Relaxed structures from a DFT study of γ-InSe (R3m) with Si on 3.12% of the In sites (5.3×10²⁰ cm⁻³); bulk layered crystal, periodic array of neutral dopants, site beside 3 Se and 1 In (in its layer's upper half, along z), at the undoped r2SCAN+rVV10 lattice

They can include metastable forms, forms that only their symmetry keeps from distorting, and reference structures, such as a clean host or a free molecule. Many lattices were held, and may come from another functional.

A doped cell (31 In, 32 Se and 1 Si atoms), relaxed in r2SCAN+rVV10 on the undoped crystal's lattice:
64
Lattice="-8.0384 4.641 8.4174 -8.0384 -4.641 -8.4174 0 -9.2819 8.4174" pbc="T T T"
In -8.038 -4.641 -5.796
Se -10.034 -8.157 -1.306
Se -6.043 -8.157 -1.306
Se -12.081 -4.611 -1.306
Se -8.038 -4.641 -1.305
Se -3.995 -4.611 -1.306
Se -10.086 -1.154 -1.306
Se -5.991 -1.154 -1.306
Se -8.038 -11.823 -1.085
Se -14.258 -1.05 -1.085
Se -1.819 -1.05 -1.085
In -8.038 -6.966 -0.036
In -10.052 -3.478 -0.036
In -6.025 -3.478 -0.036
In -12.058 -6.961 2.745
In -4.019 -6.961 2.745
In -8.038 0 2.745
In -10.088 -10.433 2.811
In -5.989 -10.433 2.811
In -8.038 -6.958 2.753
In -14.079 -3.52 2.811
In -10.045 -3.482 2.753
In -6.032 -3.482 2.753
In -1.998 -3.52 2.811
In -12.03 0.03 2.811
In -4.047 0.03 2.811
Se -8.038 -11.647 3.961
Se -10.047 -8.105 4.04
Se -6.029 -8.105 4.04
Se -12.043 -4.649 4.04
Se -8.038 -4.641 4.025
Se -4.034 -4.649 4.04
Se -10.034 -1.169 4.04
Se -6.043 -1.169 4.04
Se -14.106 -1.138 3.961
Se -1.971 -1.138 3.961
Se -12.06 -6.963 7.099
Se -8.038 -6.963 7.101
Se -4.016 -6.963 7.099
Se -10.049 -3.48 7.101
Se -6.028 -3.48 7.101
Se -8.038 0.003 7.099
In -8.038 -9.288 8.365
In -12.031 -9.229 8.445
In -4.045 -9.229 8.445
In -14.008 -5.805 8.445
In -10.042 -5.798 8.374
In -6.034 -5.798 8.374
In -2.069 -5.805 8.445
In -12.062 -2.318 8.365
In -8.038 -2.327 8.374
In -4.014 -2.318 8.365
In -10.015 1.111 8.445
In -6.062 1.111 8.445
In -10.046 -5.8 11.167
In -6.031 -5.8 11.167
In -8.038 -2.323 11.167
Se -8.038 -6.961 12.437
Se -10.047 -3.481 12.437
Se -6.029 -3.481 12.437
Se -12.022 -6.941 12.514
Se -4.055 -6.941 12.514
Se -8.038 -0.041 12.514
Si -8.038 -4.641 16.793

A doped cell (31 In, 32 Se and 1 Si atoms), relaxed in r2SCAN+rVV10 on the undoped crystal's lattice:
64
Lattice="-8.0384 4.641 8.4174 -8.0384 -4.641 -8.4174 0 -9.2819 8.4174" pbc="T T T"
In -8.03 -4.634 -5.622
Se -8.017 -4.629 -1.353
Se -8.017 -11.612 -1.311
Se -6.007 -8.132 -1.312
Se -4.016 -4.646 -1.286
Se -6.033 -1.156 -1.287
Se -2.002 -1.156 -1.285
Se -14.065 -1.136 -1.309
Se -10.047 -1.136 -1.313
Se -10.087 -8.096 -1.211
Se -12.058 -4.685 -1.209
In -8.004 -6.936 -0.068
In -10.008 -3.464 -0.069
In -6.028 -3.48 -0.03
In -12.056 -6.959 0.133
In -10.084 -10.493 2.716
In -8.01 -6.906 2.716
In -14.131 -3.482 2.722
In -9.986 -3.482 2.716
In -6.035 -10.439 2.771
Si -12.059 -6.96 2.792
In -4.021 -6.972 2.794
In -6.023 -3.476 2.764
In -2.017 -3.476 2.767
In -12.058 -0.005 2.771
In -8.048 0.006 2.793
In -4.021 -0.005 2.766
Se -13.876 -8.01 3.832
Se -10.24 -8.011 3.829
Se -12.057 -4.86 3.832
Se -8.063 -11.566 4.046
Se -6.071 -8.119 4.047
Se -4.021 -4.639 4.044
Se -14.05 -1.195 4.048
Se -10.066 -1.196 4.046
Se -6.029 -1.16 4.044
Se -2.012 -1.159 4.045
Se -8.031 -4.636 4.06
Se -12.055 -6.96 7.13
Se -8.056 -6.971 7.106
Se -4.018 -6.982 7.066
Se -10.065 -3.491 7.107
Se -8.055 0.013 7.071
Se -5.987 -3.455 7.208
In -2.013 -5.839 8.348
In -16.072 -9.279 8.412
In -12.055 -9.279 8.4
In -8.04 -9.279 8.41
In -4.018 -9.279 8.389
In -14.062 -5.801 8.399
In -10.047 -5.801 8.399
In -6.022 -5.839 8.35
In -12.055 -2.323 8.411
In -8.069 -2.295 8.352
In -10.044 1.161 8.391
In -6.065 1.179 8.354
In -5.998 -5.851 11.136
In -8.069 -2.265 11.138
In -10.045 -5.799 11.188
Se -12.059 -6.961 12.459
Se -4.021 -6.968 12.478
Se -8.017 -6.927 12.465
Se -10.009 -3.478 12.465
Se -8.048 0.005 12.482
